According to r2SCAN, KWF₇ (Cmcm) has a cell volume per atom of 22.3 Å³/atom. At the r2SCAN level, LaPtGa₄ (Cmcm) (without spin polarization) shows a cell volume per atom of 19.4 Å³/atom. According to r2SCAN, CsSn (C2/c) has a cell volume per atom of 49.4 Å³/atom. In experiments on CsSn (I41/acd), the volume is 45.51 Å³/atom (295 K, diffraction). According to r²SCAN+U, Mn₂TiO₄ (P4₃22) has a cell volume per atom of 11.7 Å³/atom. When it is measured, the volume is 11.64 Å³/atom (diffraction). According to r2SCAN, spinel CaY₂S₄ has a cell volume per atom of 27.1 Å³/atom. At the PBE level, LuSF (P63mc) shows a cell volume per atom of 18.8 Å³/atom. In the lab, LuSF (R-3m) shows a volume of 18.72 Å³/atom (diffraction). According to r2SCAN, CsMnFeSe₃ (C222₁) has a cell volume per atom of 30.0 Å³/atom. According to r²SCAN+rVV10, Cs₂AuP (Cmcm) has a cell volume per atom of 33.7 Å³/atom.